Relaxed structures from a DFT study of As on Se's site in Sb2Se3 (Pnma)

They can include metastable forms and reference structures, such as a clean host or a free molecule. Learned potentials proposed many of the starting structures, and made any amorphous part.

A periodic cell (AsSb24Se35, charge -1), relaxed in r2SCAN+rVV10 with forces of up to 0.14 eV/Å left:
60
Lattice="0 0 -11.609 0 -11.9659 0 -12.0115 0 0" pbc="T T T"
Sb -4.25 -8.958 -11.191
Sb -4.231 -4.974 -11.196
Sb -4.255 -0.986 -11.19
Se -10.438 -9.047 -10.974
Se -10.495 -5.048 -11.046
Se -10.45 -1.025 -10.975
Se -6.635 -8.982 -10.133
Se -6.636 -4.984 -10.144
Se -6.64 -0.99 -10.128
Sb -11.61 -11.007 -9.576
Sb -11.607 -7.034 -9.608
Sb -11.594 -3.024 -9.604
Se -3.455 -10.962 -9.375
Se -3.485 -6.969 -9.371
Se -3.49 -2.986 -9.374
Se -9.469 -6.999 -8.064
Se -9.459 -3.015 -8.062
Se -9.506 -10.99 -7.963
Sb -5.618 -10.935 -7.806
Sb -5.66 -6.946 -7.804
Sb -5.664 -2.964 -7.807
Se -0.624 -8.968 -7.275
Se -0.629 -4.989 -7.316
Se -0.626 -1.012 -7.275
Se -4.471 -8.916 -6.452
Se -4.481 -4.948 -6.452
Se -4.478 -0.978 -6.451
Sb -10.214 -5.007 -6.361
Sb -10.324 -9.076 -6.067
Sb -10.331 -0.939 -6.061
Sb -1.753 -10.957 -5.386
Sb -1.734 -6.96 -5.361
Sb -1.742 -2.984 -5.356
Se -7.53 -11.005 -5.202
Se -7.549 -7.009 -5.185
Se -7.556 -3.037 -5.182
As -11.38 -10.98 -4.271
Se -11.373 -6.982 -4.305
Se -11.381 -3.008 -4.304
Sb -6.378 -9 -3.829
Sb -6.364 -5.016 -3.839
Sb -6.384 -1.037 -3.827
Se -2.529 -8.958 -3.572
Se -2.53 -4.977 -3.562
Se -2.532 -0.995 -3.571
Se -8.547 -8.979 -2.266
Se -8.528 -4.992 -2.258
Se -8.555 -1.003 -2.265
Sb -0.338 -8.973 -2.066
Sb -0.344 -0.954 -2.053
Sb -0.391 -4.955 -1.906
Se -5.375 -10.966 -1.516
Se -5.369 -6.989 -1.508
Se -5.375 -2.985 -1.506
Se -1.508 -10.934 -0.664
Se -1.558 -6.947 -0.626
Se -1.554 -2.945 -0.606
Sb -7.762 -10.979 -0.452
Sb -7.752 -6.981 -0.44
Sb -7.758 -3.012 -0.438

A periodic cell (AsSb24Se35, charge +1), relaxed in r2SCAN+rVV10:
60
Lattice="0 0 -11.609 0 -11.9659 0 -12.0115 0 0" pbc="T T T"
Sb -4.275 -8.968 -11.161
Sb -4.249 -5.001 -11.16
Se -10.478 -9.049 -11.075
Sb -4.267 -1.008 -11.137
Se -10.441 -5.033 -10.94
Se -10.434 -1.039 -10.78
Se -6.642 -8.998 -10.099
Se -6.638 -5.002 -10.114
Se -6.647 -1.016 -10.09
Sb -11.764 -7.028 -9.897
Sb -11.699 -10.912 -9.593
Sb -11.701 -3.079 -9.452
Se -3.48 -6.984 -9.355
Se -3.464 -10.984 -9.341
Se -3.457 -3.002 -9.337
Se -9.521 -10.93 -8.061
Se -9.57 -7.061 -8.121
Se -9.488 -3.017 -8.009
Sb -5.641 -10.978 -7.782
Sb -5.678 -6.92 -7.81
Sb -5.632 -2.964 -7.77
Se -0.741 -8.842 -7.407
Se -0.612 -0.993 -7.353
Se -0.645 -4.967 -7.289
Sb -10.327 -8.917 -6.429
Se -4.541 -8.926 -6.433
Se -4.477 -4.968 -6.409
Se -4.462 -0.997 -6.382
Sb -10.258 -5.012 -6.222
Sb -10.288 -0.991 -6.145
Sb -1.932 -10.591 -5.703
Sb -1.63 -2.867 -5.471
Se -7.594 -11.027 -5.18
Se -7.577 -7.037 -5.184
Sb -1.831 -6.774 -5.239
Se -7.557 -3.046 -5.185
Se -11.259 -3.039 -4.417
Se -11.436 -6.968 -4.275
As -11.86 -11.299 -4.194
Sb -6.413 -9.026 -3.817
Sb -6.393 -5.044 -3.827
Sb -6.387 -1.034 -3.848
Se -1.843 -0.695 -3.691
Se -2.6 -8.912 -3.599
Se -2.495 -4.832 -3.501
Sb -0.34 -9.14 -2.167
Se -8.572 -9.001 -2.247
Se -8.553 -5.014 -2.24
Se -8.545 -1.022 -2.246
Sb -0.307 -4.979 -1.967
Se -5.349 -10.984 -1.505
Se -5.358 -7.006 -1.489
Se -5.35 -3.011 -1.51
Sb -0.013 -1.059 -1.462
Se -1.509 -6.936 -0.681
Se -1.494 -11.019 -0.587
Se -1.536 -2.974 -0.57
Sb -7.728 -10.99 -0.454
Sb -7.721 -3.022 -0.463
Sb -7.744 -7.004 -0.433

A periodic cell (AsSb24Se35, charge +3), relaxed in r2SCAN+rVV10:
60
Lattice="0 0 -11.609 0 -11.9659 0 -12.0115 0 0" pbc="T T T"
Sb -4.266 -9.037 -11.225
Sb -4.309 -1.082 -11.234
Sb -4.175 -5.064 -11.071
Se -10.575 -8.923 -11.049
Se -10.541 -0.975 -11.043
Se -10.442 -4.912 -10.943
Se -6.681 -9.028 -10.157
Se -6.774 -5.065 -10.231
Se -6.713 -1.064 -10.148
Sb -11.729 -10.915 -9.68
Sb -11.718 -2.936 -9.669
Sb -11.725 -6.956 -9.638
Se -3.466 -11.036 -9.431
Se -3.575 -7.026 -9.352
Se -3.593 -3.066 -9.361
Se -9.518 -10.929 -8.181
Se -9.518 -6.968 -8.037
Se -9.53 -2.927 -8.032
Sb -5.608 -10.984 -7.949
Sb -5.758 -7.004 -7.602
Sb -5.767 -3.02 -7.611
Se -0.726 -8.904 -7.432
Se -0.685 -4.915 -7.263
Se -0.744 -0.875 -7.323
Se -4.496 -9.018 -6.446
Sb -10.378 -8.929 -6.449
Se -4.476 -5.002 -6.39
Sb -10.354 -0.972 -6.425
Se -4.539 -0.991 -6.438
Sb -10.364 -4.935 -6.128
Sb -1.788 -6.84 -5.371
Sb -1.762 -2.862 -5.399
Se -7.493 -11.091 -5.216
Se -7.518 -7.067 -5.181
Se -7.527 -3.085 -5.156
Sb -1.535 -10.83 -5.147
Se -11.383 -2.889 -4.365
Se -11.414 -6.967 -4.336
Sb -6.27 -8.979 -3.771
Sb -6.353 -5.074 -3.795
As -9.401 -11.031 -3.723
Sb -6.272 -1.187 -3.734
Se -2.614 -8.894 -3.554
Se -2.499 -4.898 -3.557
Se -2.515 -0.87 -3.574
Se -8.637 -9.092 -2.39
Se -8.616 -0.993 -2.357
Se -8.578 -5.071 -2.263
Sb -0.473 -8.961 -2.016
Sb -0.335 -4.92 -1.998
Sb -0.417 -0.873 -1.93
Se -5.423 -7.093 -1.605
Se -5.455 -3.032 -1.583
Se -5.414 -11.029 -1.486
Se -1.656 -10.888 -0.605
Se -1.52 -6.848 -0.592
Se -1.546 -2.922 -0.628
Sb -7.722 -6.945 -0.385
Sb -7.779 -3.225 -0.378
Sb -7.708 -11.038 -0.233

A periodic cell (AsSb24Se35, charge +2, atomic moments summing to 0.6 μB), relaxed in r2SCAN+rVV10 with forces of up to 0.12 eV/Å left:
60
Lattice="0 0 -11.609 0 -11.9659 0 -12.0115 0 0" pbc="T T T"
Sb -4.285 -9.029 -11.192
Sb -4.324 -1.092 -11.248
Sb -4.228 -5.058 -11.094
Se -10.551 -8.923 -11.004
Se -10.524 -0.963 -11.013
Se -10.451 -4.914 -10.944
Se -6.742 -5.083 -10.205
Se -6.71 -1.052 -10.161
Se -6.676 -9.033 -10.132
Sb -11.728 -2.938 -9.685
Sb -11.717 -10.905 -9.645
Sb -11.704 -6.938 -9.604
Se -3.462 -11.045 -9.425
Se -3.595 -3.082 -9.376
Se -3.525 -7.043 -9.348
Se -9.512 -10.928 -8.135
Se -9.484 -6.863 -8.084
Se -9.536 -2.913 -8.028
Sb -5.61 -10.981 -7.949
Sb -5.703 -7.028 -7.679
Sb -5.757 -3.016 -7.625
Se -0.665 -8.931 -7.333
Se -0.684 -4.917 -7.258
Se -0.761 -0.887 -7.306
Se -4.496 -9.034 -6.429
Sb -10.287 -8.874 -6.38
Se -4.478 -5.008 -6.403
Sb -10.373 -0.965 -6.41
Se -4.529 -1.007 -6.447
Sb -10.337 -4.926 -6.173
Sb -1.76 -6.894 -5.359
Sb -1.773 -2.888 -5.359
Se -7.522 -11.13 -5.207
Se -7.543 -7.071 -5.209
Se -7.543 -3.092 -5.158
Sb -1.515 -10.869 -5.124
Se -11.377 -6.977 -4.335
Se -11.391 -2.891 -4.332
As -9.62 -10.811 -3.999
Sb -6.332 -8.999 -3.8
Sb -6.37 -5.086 -3.824
Sb -6.33 -1.182 -3.683
Se -2.565 -8.911 -3.533
Se -2.494 -4.929 -3.539
Se -2.543 -0.899 -3.542
Se -8.707 -9.119 -2.44
Se -8.579 -5.048 -2.268
Se -8.583 -1.08 -2.26
Sb -0.435 -8.954 -1.955
Sb -0.321 -4.923 -1.999
Sb -0.407 -0.867 -1.968
Se -5.449 -7.116 -1.609
Se -5.427 -11.034 -1.521
Se -5.413 -3.073 -1.546
Se -1.63 -10.894 -0.588
Se -1.498 -6.866 -0.586
Se -1.51 -2.92 -0.622
Sb -7.819 -3.089 -0.479
Sb -7.761 -11.077 -0.353
Sb -7.717 -6.888 -0.353

A periodic cell (AsSb24Se35, charge +5), relaxed in r2SCAN+rVV10 with forces of up to 0.11 eV/Å left:
60
Lattice="0 0 -11.609 0 -11.9659 0 -12.0115 0 0" pbc="T T T"
Sb -4.254 -8.95 -11.246
Sb -4.284 -1.03 -11.248
Se -10.541 -8.974 -10.996
Sb -4.216 -4.98 -11.03
Se -10.528 -1.018 -10.998
Se -10.492 -4.978 -10.853
Se -6.675 -8.964 -10.173
Se -6.783 -5.028 -10.234
Se -6.688 -1.011 -10.157
Sb -11.751 -10.969 -9.663
Sb -11.765 -6.963 -9.592
Sb -11.772 -2.999 -9.601
Se -3.482 -10.973 -9.43
Se -3.569 -6.966 -9.356
Se -3.592 -3.006 -9.35
Se -9.504 -10.968 -8.154
Sb -5.688 -10.929 -8.049
Se -9.562 -7.074 -8.024
Se -9.572 -2.905 -8.036
Sb -5.759 -6.927 -7.625
Sb -5.789 -2.99 -7.615
Se -0.723 -9.032 -7.272
Se -0.67 -4.975 -7.315
Se -0.739 -0.887 -7.248
Se -4.573 -8.98 -6.457
Sb -10.298 -8.997 -6.418
Se -4.487 -4.944 -6.39
Sb -10.307 -0.996 -6.401
Se -4.621 -0.915 -6.447
Sb -10.397 -4.979 -6.086
Sb -2.259 -10.928 -5.554
Sb -1.787 -6.971 -5.349
Sb -1.799 -2.921 -5.349
Se -7.479 -11.058 -5.197
Se -7.527 -7.025 -5.187
Se -7.538 -3.029 -5.174
Se -11.404 -6.95 -4.314
Se -11.4 -2.99 -4.338
Sb -6.246 -8.914 -3.764
Sb -6.372 -5.023 -3.834
As -9.376 -10.991 -3.724
Sb -6.256 -1.148 -3.736
Se -2.373 -9.073 -3.636
Se -2.366 -0.838 -3.635
Se -2.547 -4.965 -3.538
Se -8.628 -9.062 -2.409
Se -8.612 -0.947 -2.37
Se -8.593 -5.014 -2.263
Sb -0.328 -4.968 -2.149
Sb -0.209 -9.004 -1.776
Sb -0.218 -0.921 -1.767
Se -5.412 -7.041 -1.627
Se -5.437 -2.992 -1.574
Se -5.382 -10.98 -1.512
Se -1.502 -7.02 -0.682
Se -1.526 -2.889 -0.703
Se -1.577 -10.927 -0.561
Sb -7.711 -6.896 -0.419
Sb -7.751 -3.167 -0.407
Sb -7.671 -10.993 -0.255

A periodic cell (AsSb24Se35, charge +4, atomic moments summing to 0.5 μB), relaxed in r2SCAN+rVV10 with forces of up to 0.12 eV/Å left:
60
Lattice="0 0 -11.609 0 -11.9659 0 -12.0115 0 0" pbc="T T T"
Sb -4.295 -1.031 -11.257
Sb -4.257 -8.951 -11.242
Se -10.567 -8.975 -11.011
Sb -4.223 -4.978 -11.05
Se -10.547 -1.017 -11.01
Se -10.438 -4.983 -10.879
Se -6.791 -5.03 -10.252
Se -6.675 -8.971 -10.181
Se -6.7 -1.015 -10.176
Sb -11.767 -10.969 -9.668
Sb -11.744 -6.981 -9.577
Sb -11.74 -3.01 -9.605
Se -3.47 -10.98 -9.451
Se -3.573 -6.965 -9.37
Se -3.599 -3.01 -9.369
Se -9.521 -10.97 -8.18
Sb -5.628 -10.935 -7.997
Se -9.54 -7.063 -8.014
Se -9.547 -2.926 -8.024
Sb -5.754 -6.936 -7.611
Sb -5.785 -2.985 -7.594
Se -0.738 -8.963 -7.384
Se -0.673 -4.97 -7.283
Se -0.743 -0.951 -7.331
Se -4.51 -8.977 -6.462
Se -4.546 -0.928 -6.452
Sb -10.364 -9 -6.449
Se -4.461 -4.948 -6.4
Sb -10.348 -0.995 -6.434
Sb -10.387 -4.984 -6.088
Sb -1.782 -2.914 -5.354
Sb -2.025 -10.914 -5.302
Sb -1.792 -6.953 -5.333
Se -7.48 -11.061 -5.219
Se -7.508 -7.028 -5.194
Se -7.519 -3.032 -5.175
Se -11.405 -6.978 -4.314
Se -11.391 -2.972 -4.335
As -9.382 -10.988 -3.751
Sb -6.233 -8.925 -3.776
Sb -6.355 -5.027 -3.824
Sb -6.245 -1.141 -3.737
Se -2.521 -8.952 -3.518
Se -2.514 -4.958 -3.539
Se -2.478 -0.937 -3.532
Se -8.629 -9.065 -2.431
Se -8.607 -0.949 -2.378
Se -8.585 -5.02 -2.286
Sb -0.307 -4.959 -2.102
Sb -0.306 -8.969 -1.834
Sb -0.283 -0.926 -1.817
Se -5.425 -7.051 -1.637
Se -5.459 -2.992 -1.582
Se -5.396 -10.984 -1.521
Se -1.513 -2.92 -0.67
Se -1.603 -10.921 -0.575
Se -1.497 -6.96 -0.642
Sb -7.725 -6.895 -0.419
Sb -7.787 -3.169 -0.407
Sb -7.686 -10.995 -0.262

A periodic cell (AsSb24Se35, charge -1), relaxed in r2SCAN+rVV10 with forces of up to 0.15 eV/Å left:
60
Lattice="0 0 -11.609 0 -11.9659 0 -12.0115 0 0" pbc="T T T"
Sb -4.247 -8.961 -11.173
Sb -4.256 -4.973 -11.178
Sb -4.244 -0.986 -11.173
Se -10.489 -9.009 -10.993
Se -10.47 -5.034 -10.991
Se -10.48 -1.042 -10.98
Se -6.643 -8.975 -10.106
Se -6.641 -4.986 -10.122
Se -6.641 -0.993 -10.113
Sb -11.653 -7.013 -9.64
Sb -11.657 -3.03 -9.647
Sb -11.586 -10.999 -9.512
Se -3.474 -10.964 -9.36
Se -3.474 -6.969 -9.359
Se -3.475 -2.987 -9.358
As -9.346 -10.985 -8.102
Se -9.5 -3.023 -8.052
Se -9.5 -6.982 -8.045
Sb -5.661 -10.94 -7.814
Sb -5.643 -6.951 -7.787
Sb -5.642 -2.962 -7.782
Se -0.613 -8.958 -7.276
Se -0.652 -4.98 -7.285
Se -0.614 -1.003 -7.282
Se -4.484 -8.941 -6.443
Se -4.469 -4.949 -6.43
Se -4.48 -0.96 -6.437
Sb -10.178 -0.931 -6.351
Sb -10.176 -9.09 -6.346
Sb -10.306 -5.007 -6.208
Sb -1.694 -10.945 -5.371
Sb -1.746 -6.963 -5.345
Sb -1.738 -2.958 -5.337
Se -7.538 -11.004 -5.177
Se -7.548 -7.012 -5.173
Se -7.546 -3.03 -5.173
Se -11.346 -10.971 -4.304
Se -11.415 -6.947 -4.247
Se -11.403 -3.013 -4.249
Sb -6.379 -8.996 -3.808
Sb -6.366 -5.017 -3.826
Sb -6.375 -1.034 -3.816
Se -2.531 -8.966 -3.576
Se -2.582 -4.962 -3.552
Se -2.525 -0.967 -3.567
Se -8.542 -4.995 -2.254
Se -8.547 -8.983 -2.245
Se -8.543 -1.003 -2.245
Sb -0.363 -4.954 -2.082
Sb -0.384 -8.949 -1.972
Sb -0.375 -0.948 -1.973
Se -5.377 -10.966 -1.486
Se -5.378 -6.985 -1.496
Se -5.377 -2.989 -1.497
Se -1.592 -10.924 -0.65
Se -1.553 -6.948 -0.629
Se -1.545 -2.932 -0.628
Sb -7.759 -10.988 -0.425
Sb -7.767 -7 -0.437
Sb -7.762 -3.007 -0.434

A periodic cell (AsSb24Se35, charge +1), relaxed in r2SCAN+rVV10 with forces of up to 0.11 eV/Å left:
60
Lattice="0 0 -11.609 0 -11.9659 0 -12.0115 0 0" pbc="T T T"
Sb -4.259 -8.941 -11.206
Sb -4.244 -4.962 -11.192
Sb -4.208 -0.958 -11.22
Se -10.552 -8.955 -10.953
Se -10.486 -5 -10.935
Se -10.317 -0.878 -10.568
Se -6.63 -8.957 -10.119
Se -6.622 -4.968 -10.126
Se -6.568 -0.994 -10.132
Sb -11.742 -6.955 -9.67
Se -3.437 -10.948 -9.393
Sb -11.815 -10.814 -9.435
Se -3.453 -6.962 -9.377
Sb -11.729 -3.048 -9.439
Se -3.413 -2.983 -9.389
As -9.383 -11.577 -8.656
Se -9.567 -6.989 -8.016
Se -9.48 -3.119 -8.027
Sb -5.607 -10.941 -7.84
Sb -5.62 -6.942 -7.829
Sb -5.566 -2.959 -7.803
Se -0.694 -8.987 -7.299
Se -0.641 -4.976 -7.266
Se -0.64 -1.04 -7.32
Se -4.486 -8.935 -6.432
Se -4.46 -4.969 -6.407
Sb -10.193 -1.031 -6.435
Se -4.461 -0.945 -6.417
Sb -10.261 -5.005 -6.203
Sb -10.392 -8.816 -6.133
Se -7.632 -10.999 -5.251
Sb -1.773 -10.936 -5.316
Sb -1.855 -6.965 -5.276
Sb -1.718 -3.011 -5.349
Se -7.593 -7.013 -5.199
Se -7.561 -3.028 -5.206
Se -11.343 -7.044 -4.378
Se -11.402 -10.986 -4.29
Se -11.383 -3.007 -4.239
Sb -6.44 -9.015 -3.868
Sb -6.457 -1 -3.873
Sb -6.404 -5.015 -3.824
Se -2.515 -8.961 -3.52
Se -2.446 -5.026 -3.509
Se -2.508 -1.014 -3.529
Se -8.581 -8.977 -2.241
Se -8.567 -4.975 -2.244
Se -8.591 -0.986 -2.231
Sb -0.303 -0.923 -2.136
Sb -0.309 -8.964 -1.875
Sb -0.247 -4.928 -1.872
Se -5.345 -10.963 -1.51
Se -5.371 -6.979 -1.528
Se -5.355 -2.983 -1.535
Se -1.537 -10.944 -0.684
Se -1.546 -6.933 -0.594
Se -1.397 -2.929 -0.607
Sb -7.725 -10.959 -0.461
Sb -7.72 -2.991 -0.462
Sb -7.741 -6.974 -0.445

A periodic cell (AsSb24Se35, atomic moments summing to 0.7 μB), relaxed in r2SCAN+rVV10 with forces of up to 0.14 eV/Å left:
60
Lattice="0 0 -11.609 0 -11.9659 0 -12.0115 0 0" pbc="T T T"
Sb -4.248 -8.959 -11.176
Sb -4.256 -4.974 -11.176
Sb -4.248 -0.984 -11.172
Se -10.495 -8.996 -10.969
Se -10.465 -5.016 -10.964
Se -10.463 -1.01 -10.938
Se -6.632 -8.975 -10.107
Se -6.637 -4.986 -10.12
Se -6.633 -0.989 -10.108
Sb -11.719 -6.994 -9.679
Sb -11.701 -3.007 -9.666
Sb -11.639 -10.97 -9.534
Se -3.454 -10.96 -9.367
Se -3.458 -6.971 -9.364
Se -3.46 -2.99 -9.364
As -9.377 -10.973 -8.115
Se -9.54 -6.984 -8.073
Se -9.523 -3.008 -8.07
Sb -5.631 -10.939 -7.814
Sb -5.622 -6.952 -7.782
Sb -5.623 -2.958 -7.777
Se -0.693 -8.971 -7.32
Se -0.681 -4.978 -7.29
Se -0.661 -0.998 -7.298
Sb -10.275 -9.033 -6.387
Se -4.475 -8.938 -6.422
Se -4.464 -4.948 -6.413
Se -4.471 -0.956 -6.423
Sb -10.229 -0.934 -6.377
Sb -10.317 -4.992 -6.242
Sb -1.718 -10.959 -5.341
Sb -1.737 -6.969 -5.335
Sb -1.711 -2.972 -5.332
Se -7.549 -11.017 -5.207
Se -7.558 -7.019 -5.199
Se -7.549 -3.038 -5.198
Se -11.353 -10.968 -4.299
Se -11.378 -6.96 -4.258
Se -11.368 -3.017 -4.243
Sb -6.403 -9.005 -3.828
Sb -6.383 -5.022 -3.841
Sb -6.397 -1.033 -3.83
Se -2.527 -8.965 -3.55
Se -2.536 -4.98 -3.54
Se -2.503 -0.996 -3.533
Se -8.552 -4.994 -2.254
Se -8.56 -8.984 -2.246
Se -8.553 -1.003 -2.245
Sb -0.32 -4.972 -2.067
Sb -0.361 -8.973 -1.976
Sb -0.339 -0.967 -1.965
Se -5.373 -10.971 -1.5
Se -5.37 -6.989 -1.514
Se -5.372 -2.99 -1.504
Se -1.594 -10.945 -0.672
Se -1.539 -6.953 -0.642
Se -1.525 -2.957 -0.642
Sb -7.748 -10.986 -0.437
Sb -7.75 -6.997 -0.449
Sb -7.751 -3.01 -0.445

A periodic cell (AsSb24Se35, charge -1), relaxed in r2SCAN+rVV10 with forces of up to 0.11 eV/Å left:
60
Lattice="0 0 -11.609 0 -11.9659 0 -12.0115 0 0" pbc="T T T"
Sb -4.291 -4.964 -11.249
Sb -4.243 -9.017 -11.083
Sb -4.239 -0.925 -11.079
Se -10.511 -9.031 -10.974
Se -10.489 -5.032 -10.984
Se -10.519 -1.033 -10.973
Se -6.652 -8.972 -10.084
Se -6.619 -4.978 -10.074
Se -6.654 -1.005 -10.091
Sb -11.773 -11.007 -9.642
Sb -11.677 -7.018 -9.622
Sb -11.686 -3.036 -9.622
Se -3.434 -6.977 -9.354
Se -3.442 -2.977 -9.352
Se -3.461 -10.964 -9.314
Se -9.556 -10.99 -8.092
Se -9.498 -7.001 -8.077
Se -9.505 -3.012 -8.082
Sb -5.591 -6.945 -7.813
Sb -5.604 -2.978 -7.817
Sb -5.825 -10.933 -7.525
Se -0.641 -8.97 -7.3
Se -0.637 -4.989 -7.303
Se -0.649 -1.004 -7.304
Se -4.466 -8.931 -6.383
Se -4.458 -4.947 -6.413
Se -4.469 -0.955 -6.401
Sb -10.24 -9.028 -6.259
Sb -10.253 -5.015 -6.27
Sb -10.252 -1.005 -6.266
Sb -1.728 -10.95 -5.385
Sb -1.729 -6.97 -5.361
Sb -1.728 -2.977 -5.352
As -7.617 -10.996 -5.293
Se -7.568 -7.01 -5.191
Se -7.57 -3.04 -5.205
Se -11.335 -10.98 -4.358
Se -11.346 -6.981 -4.333
Se -11.346 -3.002 -4.329
Sb -6.411 -9.039 -3.9
Sb -6.407 -0.988 -3.933
Sb -6.411 -5.014 -3.793
Se -2.468 -8.968 -3.563
Se -2.494 -4.976 -3.554
Se -2.471 -0.978 -3.564
Se -8.541 -0.993 -2.259
Se -8.545 -8.989 -2.237
Se -8.567 -4.997 -2.231
Sb -0.298 -8.931 -1.981
Sb -0.32 -4.949 -1.987
Sb -0.301 -0.97 -1.983
Se -5.352 -10.968 -1.475
Se -5.365 -6.959 -1.472
Se -5.369 -3.006 -1.479
Se -1.515 -10.922 -0.661
Se -1.525 -6.942 -0.654
Se -1.53 -2.943 -0.655
Sb -7.734 -10.992 -0.455
Sb -7.732 -7.025 -0.416
Sb -7.743 -2.987 -0.436

A periodic cell (AsSb24Se35, charge +1), relaxed in r2SCAN+rVV10 with forces of up to 0.11 eV/Å left:
60
Lattice="0 0 -11.609 0 -11.9659 0 -12.0115 0 0" pbc="T T T"
Sb -4.235 -8.947 -11.162
Sb -4.185 -5.011 -11.175
Sb -4.205 -1.035 -11.179
Se -10.456 -8.974 -10.967
Se -10.459 -5.012 -10.988
Se -10.388 -1.028 -11.036
Se -6.652 -4.925 -10.134
Se -6.577 -1.017 -10.071
Se -6.611 -8.996 -10.04
Sb -11.594 -11.005 -9.687
Sb -11.621 -2.986 -9.674
Sb -11.678 -6.986 -9.614
Se -3.454 -10.981 -9.312
Se -3.526 -6.974 -9.29
Se -3.42 -2.99 -9.326
Se -9.492 -2.982 -8.052
Se -9.462 -10.972 -8.023
Sb -5.713 -10.947 -8.046
Se -9.513 -6.973 -8.042
Sb -5.627 -3.017 -7.846
Sb -5.693 -7.004 -7.673
Se -0.656 -8.962 -7.326
Se -0.649 -4.952 -7.304
Se -0.676 -0.974 -7.309
Se -4.64 -9.036 -6.378
Se -4.477 -4.995 -6.38
Se -4.536 -0.992 -6.442
Sb -10.302 -8.962 -6.254
Sb -10.282 -4.986 -6.255
Sb -10.306 -0.994 -6.267
Sb -1.789 -10.925 -5.395
Sb -1.76 -6.921 -5.391
Sb -1.747 -2.941 -5.37
Se -7.559 -3.14 -5.162
Se -7.568 -7.075 -5.122
As -7.896 -11.295 -4.674
Se -11.436 -10.938 -4.33
Se -11.394 -6.963 -4.331
Se -11.389 -2.973 -4.295
Sb -6.096 -1.183 -4.155
Sb -6.316 -5.102 -3.876
Sb -6.379 -9.131 -3.747
Se -2.545 -8.938 -3.573
Se -2.511 -4.958 -3.561
Se -2.514 -0.955 -3.561
Se -8.596 -0.499 -2.636
Se -8.548 -8.9 -2.182
Se -8.475 -5.019 -2.199
Sb -0.399 -8.926 -1.999
Sb -0.353 -4.942 -2.007
Sb -0.336 -0.939 -2.017
Se -5.328 -10.951 -1.461
Se -5.317 -6.99 -1.397
Se -5.237 -3.031 -1.434
Se -1.524 -10.92 -0.606
Se -1.548 -6.916 -0.613
Se -1.512 -2.933 -0.635
Sb -7.742 -10.925 -0.499
Sb -7.753 -6.975 -0.443
Sb -7.565 -3.153 -0.335

A periodic cell (AsSb24Se35, atomic moments summing to 0.6 μB), relaxed in r2SCAN+rVV10 with forces of up to 0.11 eV/Å left:
60
Lattice="0 0 -11.609 0 -11.9659 0 -12.0115 0 0" pbc="T T T"
Sb -4.268 -8.953 -11.165
Sb -4.273 -4.964 -11.182
Sb -4.272 -0.991 -11.153
Se -10.482 -9.03 -10.97
Se -10.483 -5.046 -10.971
Se -10.49 -1.058 -10.976
Se -6.645 -8.971 -10.093
Se -6.657 -4.984 -10.096
Se -6.646 -0.986 -10.061
Sb -11.673 -11.017 -9.612
Sb -11.662 -7.032 -9.603
Sb -11.668 -3.039 -9.611
Se -3.476 -10.957 -9.347
Se -3.464 -6.975 -9.343
Se -3.466 -2.985 -9.34
Se -9.505 -11 -8.048
Se -9.492 -7.012 -8.044
Se -9.501 -3.024 -8.048
Sb -5.658 -10.928 -7.809
Sb -5.619 -6.942 -7.786
Sb -5.639 -2.973 -7.797
Se -0.634 -8.991 -7.289
Se -0.64 -4.999 -7.282
Se -0.635 -1.011 -7.289
Se -4.47 -8.941 -6.423
Se -4.463 -4.946 -6.401
Se -4.519 -0.939 -6.406
Sb -10.257 -9.013 -6.232
Sb -10.263 -5.017 -6.24
Sb -10.259 -1.021 -6.234
Sb -1.739 -10.968 -5.356
Sb -1.733 -6.981 -5.359
Sb -1.735 -2.99 -5.356
As -7.591 -10.997 -5.259
Se -7.547 -7.013 -5.171
Se -7.557 -3.048 -5.194
Se -11.355 -10.989 -4.317
Se -11.358 -7.007 -4.312
Se -11.359 -3.006 -4.311
Sb -6.342 -9.039 -3.887
Sb -6.362 -5.021 -3.858
Sb -6.382 -1 -3.899
Se -2.507 -8.981 -3.557
Se -2.495 -4.989 -3.555
Se -2.505 -0.996 -3.554
Se -8.523 -9.005 -2.287
Se -8.54 -0.989 -2.272
Se -8.53 -4.982 -2.247
Sb -0.356 -8.958 -1.962
Sb -0.338 -4.97 -1.973
Sb -0.344 -0.98 -1.972
Se -5.353 -10.971 -1.483
Se -5.347 -6.956 -1.461
Se -5.349 -2.994 -1.448
Se -1.558 -10.945 -0.622
Se -1.537 -6.949 -0.621
Se -1.537 -2.966 -0.63
Sb -7.749 -10.976 -0.471
Sb -7.738 -6.985 -0.459
Sb -7.747 -2.999 -0.453
